DFT results

Cl5Pb2Rb [P2_1/c] was studied in vdW-DF2, where its formation energy equals -1.69 eV per atom.
wolframite-type MnMoO4 [P2/c] was studied in HSEsol, where its formation energy equals -2.07 eV per atom. In the lab, MnMoO4 (C2/m) shows a formation enthalpy of -1190 kJ/mol (298 K, thermochemical tables).
Within r²SCAN, RbInS2 [C2/c] is found to have a volume of 30.3 Å³ per atom. When it is measured, the volume is 29.33 Å³/atom (diffraction).
AsCeRh [Pnma] was studied in r2SCAN+D3, where its spin moment of Ce equals 0.28 μB.
F2Pb [Fm-3m] was studied in r2SCAN+rVV10, where its static dielectric constant equals 26.9. As measured, it has a static permittivity of 29.3 (cubic, temperature doubtful, printed as about 20 K).
Within G0W0 and the Bethe-Salpeter equation, for the lowest exciton, which may be dark or indirect, S4TaTl3 [I-43m] (at the r2SCAN+rVV10 geometry) is found to have a computed optical gap of 3.46 eV. Experiment gives S4TaTl3 (I-43m) a band gap of 2.7 eV (optical absorption edge).
As2LiSn2 [R-3m] was studied in PBE, where its formation energy equals -0.25 eV per atom.
Within G0W0 from r2SCAN, plus r2SCAN's shift by spin-orbit coupling, CsLaP4O12 [P21] (on the r2SCAN structure) is found to have a computed band gap of 9.08 eV.
Within evGW0, KTaO3 [Pm-3m] (on the r2SCAN structure) is found to have a computed least direct gap of 4.82 eV. In the lab, it shows a smallest direct gap of 4.15 eV (295 K, spectroscopic ellipsometry).
Within optB86b-vdW, hexagonal O10P4 [R3c] is found to have a formation energy of -1.99 eV per atom. Measurements on O10P4 (R3c) find a formation enthalpy of -713.2 kcal/mol (hexagonal (H form), 298 K).
Within MS2, CaSnO3 [Pnma] is found to have a lattice constant a of 5.715 Å, a lattice constant b of 7.928 Å and a lattice constant c of 5.536 Å. Experiment gives it a = 3.93 Å (perovskite, cubic perovskite cell, on the paper's own axes).
Within r2SCAN+D4, euclase (AlBeHO5Si) is found to have a formation energy of -2.83 eV per atom. In the lab, AlBeHO5Si (P21/c) shows a formation enthalpy of -2533 kJ/mol (euclase, 298 K).
Within HSE06, claudetite (As2O3) is found to have a volume of 18.3 Å³ per atom. In the lab, it shows a volume of 15.41 Å³/atom (diffraction).
AuCl3 [P2_1/c] was studied in HSE06, where its formation energy equals -0.31 eV per atom. Measurements on it find a formation enthalpy of -117.6 kJ/mol (298.15 K).
calciotantite (CaO11Ta4) was studied in r2SCANh, where its electronic permittivity equals 4.47.
Within PBEsol, Li2MoO6Te [P2_1/c] is found to have a computed band gap of 2.89 eV.